GGA-PBEsol predicts that Nb₃HgS₆ (P6̄m2, no. 187) has a volume of 19.1 Å³/atom.

r²SCAN gives ZnIrRh₂Sc₂ (P3̄m1, no. 164) a net moment of 0.00 μB/atom.

Boltzmann transport at a constant relaxation time (r2SCAN's bands fitted to HSE06's, with spin-orbit coupling) predicts that NbAlBa₂O₆ (P3̄m1, no. 164) (temperature: 600, bands: hse06, doping: 21) has a Seebeck coefficient with 10²¹ holes per cm³ at 600 K from the bands alone of 183 μV/K, a conductivity mass with 10²¹ holes per cm³ at 600 K of 4.59 mₑ, a complexity factor with 10²¹ holes per cm³ at 600 K of 0.9, a peak power factor with holes at 600 K for 10 fs of 20.7 μW/(cm K²), a peak power factor with holes at 600 K for 10 fs along the best axis of 27.1 μW/(cm K²) and a ratio of the best axis's peak power factor with holes at 600 K to the worst axis's at that doping of 3.3.

r2SCAN+D4 predicts that xenotime YPO4 (I41/amd) has a density of 4.29 g/cm³ and an energy above competing phases of -205 meV/atom. In the lab, it shows a density of 4.307 g/cm³ (xenotime, 298 K).

HSE06 predicts that TaCuO₃ (R3̄c, no. 167) has a calculated band gap of 2.11 eV. As measured, it has a band gap of 2.23 eV (powder, diffuse reflectance).

r2SCAN+rVV10 gives Hf₅CSb₃ (P6₃/mcm, no. 193) a net moment of 0.00 μB/atom.

r²SCAN predicts that Cu₂PdH₂ (I4/mmm, no. 139) has an energy of formation of 0.07 eV/atom.

r2SCAN+rVV10 predicts that β-ZrSi (Cmcm, no. 63) has a width of the hyperbolic range of photon energy of 0.00 eV, a chroma C* of 3, a lightness L* of 74, a redness a* of 2, a yellowness b* of 2 and a least plasma energy over polarisations of 3.43 eV.

r2SCAN+rVV10 gives RhLiNa₂H₆ (P3̄m1, no. 164) a volume of 11.3 Å³/atom.

HSE06 gives AlGaCuSbTe₂ (Imm2, no. 44) a calculated least direct gap of 0.96 eV.

r2SCAN+rVV10 predicts that MgAl2S4 (R-3m) has a density of 2.39 g/cm³, an energy above competing phases of 38 meV/atom and a cohesive energy of 4.46 eV/atom.

HSE06 predicts that SnCrCs₂Cl₆ (I4/mmm, no. 139) has a volume of 30.9 Å³/atom.

HSE06 gives KIO3 (R-3) a calculated band gap of 5.63 eV. When KIO3 (P1) is measured, the optical gap is 4.02 eV (single crystal, 298 K, optical absorption edge).

r²SCAN gives CaMg4PbGe2 (P4/mmm) a highest vibration at Γ, without the longitudinal shift of 278 cm⁻¹, a lowest optical vibration of 45 cm⁻¹ and a frequency of Ca in step with its own copies of 97 cm⁻¹.

HSE06 predicts that KNaN₂O₄ (C2/m, no. 12) has a calculated least direct gap of 4.61 eV.

a calculation of effective masses (r2SCAN on HSE06+D3's structure, without spin-orbit coupling) predicts that La2GeI2 (P-3m1) has a hole mass in the lightest direction of 0.70 mₑ, a hole mass in the heaviest direction of 9.98 mₑ, a holes' distance to the next band at their edge of 0.35 eV, an electrons' least distance to the next band, among the states near their edge of 1.75 eV, a holes' least distance to the next band, among the states near their edge of 0.00 eV and a distance from the electrons' edge to the other spin's of 0.00 eV.

r²SCAN gives Mo₃Te₂O₁₅ (Cc, no. 9) an electronic permittivity of 5.41, a lowest optical vibration of 57 cm⁻¹, a highest vibration at Γ, with the longitudinal shift of 1026 cm⁻¹, a largest principal Born charge of Mo of 8.17 e and a largest principal refractive index of 2.47.

HSE06 predicts that AuCsTe (Pmma, no. 51) has a calculated band gap of 1.78 eV.

r2SCAN+rVV10 predicts that NaGeBr₃ (Cc, no. 9) has an energy above competing phases of 19 meV/atom.

GGA-PBEsol predicts that Cu₂KS₂ (I4/mmm, no. 139) has a phonon-limited resistivity at 300 K of 45.6 μΩ cm.

r²SCAN predicts that SnPdMgY (F4̄3m, no. 216) has a volume of 21.4 Å³/atom.

r²SCAN predicts that Li3Lu(BO3)2 (P-3) has an energy of formation of -2.77 eV/atom.

r2SCAN+rVV10 gives Zr₃Te₄ (P6₃/m, no. 176) a volume of 30.0 Å³/atom.

r²SCAN predicts that Al₂Mg₃Li₃Si (P6̄2m, no. 189) has a net moment of 0.00 μB/atom.